Simulation summary

## monoclinic silicon arsenide (space group #12)
DFT-HSE06 results
calculated least direct gap: 1.64 eV
lab value: band gap = 1.45 eV (powder, diffuse reflectance)

## Cs<sub>2</sub>TlAsO<sub>3</sub> (space group #160)
DFT-r2SCAN results
net magnetic moment: 0.00 μB/atom

## LuZnGe (space group #194)
DFT-r2SCAN results
formation energy: -0.66 eV/atom

## TaS2 (space group P63/mmc)
a sum over the Fermi surface (r2SCAN on LDA's structure, without spin-orbit coupling) results
mean plasma frequency: 3.32 eV
lowest plasma frequency of any direction: 1.72 eV
highest plasma frequency of any direction: 3.88 eV
root-mean-square Fermi velocity: 3.27 10⁵ m/s
resistivity times mean free path: 15.0 10⁻¹⁶ Ω m²
resistivity times mean free path, along the best axis: 10.9 10⁻¹⁶ Ω m²
lab value: plasma energy = 2.98 eV (single crystal, in the basal plane, in-plane reflectivity)